When Nb3 Sb2 Te5 (No. 217) is calculated with DFT-HSE06, the calculated least direct gap is 1.49 eV, the calculated band gap with spin-orbit coupling is 1.16 eV and the calculated least direct gap with spin-orbit coupling is 1.39 eV.
When TlNiInF6 (P312) is calculated with DFT-HSE06, the calculated least direct gap is 5.46 eV and the calculated band gap with spin-orbit coupling is 5.03 eV.
We ran DFT-HSE06 on Br2 Cl4 Cs2 Nb1 (No. 139) and found that its calculated least direct gap is 1.40 eV.
We ran DFT-HSE06 on Mg2 O1 S1 (No. 59) and found that its calculated least direct gap is 4.37 eV and its calculated band gap with spin-orbit coupling is 4.36 eV.
We ran DFT-HSE06 on Ag1 S3 Sn1 Y1 (No. 62) and found that its calculated least direct gap is 1.83 eV, its calculated band gap with spin-orbit coupling is 1.80 eV and its calculated least direct gap with spin-orbit coupling is 1.82 eV.
We ran DFT-HSE06 on Co1 F6 Hf1 (No. 166) and found that its calculated least direct gap is 5.23 eV and its calculated band gap with spin-orbit coupling is 5.14 eV.
We ran DFT-HSE06 on Bi1 Ga1 Mg1 S4 (No. 74) and found that its calculated least direct gap is 1.66 eV, its calculated band gap with spin-orbit coupling is 0.48 eV and its calculated least direct gap with spin-orbit coupling is 1.59 eV.
When C8H4KNO2 (P21/c) is calculated with DFT-HSE06, the calculated least direct gap is 3.81 eV and the calculated band gap with spin-orbit coupling is 3.81 eV.
We ran r2SCAN+U on B4 Mo3 O12 Pb1 (No. 5) and found that its calculated least direct gap is 0.96 eV and its calculated band gap with spin-orbit coupling is 0.92 eV.
We ran GW (G0W0 from r2SCAN) on MgCN2 (P63/mmc) and found that its calculated least direct gap is 6.82 eV, its quasiparticle weight at valence top is 0.81 and its quasiparticle weight at conduction bottom is 0.84.
We ran DFT-HSE06 on Cs1 H4 N1 O1 (No. 12) and found that its calculated least direct gap is 5.50 eV and its calculated band gap with spin-orbit coupling is 5.49 eV.
We ran DFT-HSE06 on RbHI (C2/m) and found that its calculated least direct gap is 5.26 eV, its calculated band gap with spin-orbit coupling is 5.00 eV and its calculated least direct gap with spin-orbit coupling is 5.00 eV.
We ran DFT-HSE06 on C14H14IN3 (P-1) and found that its calculated least direct gap is 2.47 eV, its calculated band gap with spin-orbit coupling is 2.19 eV and its calculated least direct gap with spin-orbit coupling is 2.22 eV.
We ran DFT-HSE06 on Ge2 O6 Sn1 Zn1 (No. 15) and found that its calculated least direct gap is 3.42 eV, its calculated band gap with spin-orbit coupling is 3.32 eV and its calculated least direct gap with spin-orbit coupling is 3.41 eV.
When SrCaTc2O8 (I-4) is calculated with DFT-HSE06, the calculated least direct gap is 1.89 eV.
When Ga1 In1 Sr2 Te5 (No. 36) is calculated with DFT-HSE06, the calculated least direct gap is 1.22 eV, the calculated band gap with spin-orbit coupling is 0.87 eV and the calculated least direct gap with spin-orbit coupling is 1.05 eV.
When TlTiSnCl6 (C2/c) is calculated with DFT-HSE06, the calculated least direct gap is 2.59 eV and the calculated band gap with spin-orbit coupling is 2.51 eV.
We ran DFT-HSE06 on Ba2ZnSbO6 (R-3m) and found that its calculated least direct gap is 0.99 eV and its calculated band gap with spin-orbit coupling is 0.93 eV.
Experiment gives LiInSe2 (Pna21) a band gap of 2.83 eV (300 K, UV-vis-NIR transmission). When orthorhombic LiInSe2 is calculated with r2SCAN+rVV10, the calculated least direct gap is 2.17 eV.
When F6 Na1 Rb1 Zn2 (No. 123) is calculated with DFT-r2SCAN, the calculated least direct gap is 5.92 eV.
When Ac1 H4 Ir1 (No. 15) is calculated with DFT-r2SCAN, the calculated least direct gap is 1.82 eV and the calculated band gap with spin-orbit coupling is 1.54 eV.
We ran DFT-HSE06 on GaSe2 (P1) and found that its calculated least direct gap is 1.64 eV and its calculated band gap with spin-orbit coupling is 1.58 eV.
We ran DFT-HSE06 on Ag1 Cl5 Fe1 K1 (No. 15) and found that its calculated least direct gap is 1.81 eV.
When Ba1 Cl6 Li1 Sc1 (No. 163) is calculated with DFT-HSE06, the calculated least direct gap is 5.76 eV and the calculated band gap with spin-orbit coupling is 5.71 eV.